DFT results

formula  space group  system  theory  mean atomic volume [Å^3/atom]  experiment
BaSrTi2O6  Pmm2  -  PBE  12.8  -
Si₇Ge  P-43m  -  r2SCAN  20.4  -
InGa2As3  P3m1  at 1.5 GPa  PBE  25.6  -
HfSSe  C2/m  -  rev-vdW-DF2  23.7  -
In₃GaSbAs₃  Pmm2  (001)-plane biaxial strain: +1%  r2SCAN  28.9  -
Ta2WPtSi4  Pm  +0.75% uniaxial strain along [010]  PET-OMAD-S (machine-learned potential)  14.8  -
NaBiRu₂O₆  P4mm  -  PBE  12.6  -
NbMo₃N₄  C2/m  (010)-plane biaxial strain: -1%  PET-MAD-S 1.6 (machine-learned potential)  10.1  -
GeSi4C5  R3m  -  PBEsol  11.0  -
Zn₂SeTe  P3m1  -3.6% strain applied along the [0001] axis  r2SCAN  25.1  -
CoNiO₂  R-3m  -  PET-OMat-S (machine-learned potential)  9.7  -
KAgF2  P-3m1  -  LDA  15.4  -
Ni8In2Se  P4/mmm  -  PET-OMat-S (machine-learned potential)  13.2  -
LiNbO3-type TiFeO₃  -  -  PBE  10.5  TiFeO3 (R-3): volume 10.53 Å³/atom (diffraction)
SnSi₅Ge₆  C2  (010)-plane biaxial strain: +2%  r2SCAN  22.9  -
Sr₃Tc₂O₈  R-3m  -  PET-OMat-S (machine-learned potential)  15.6  -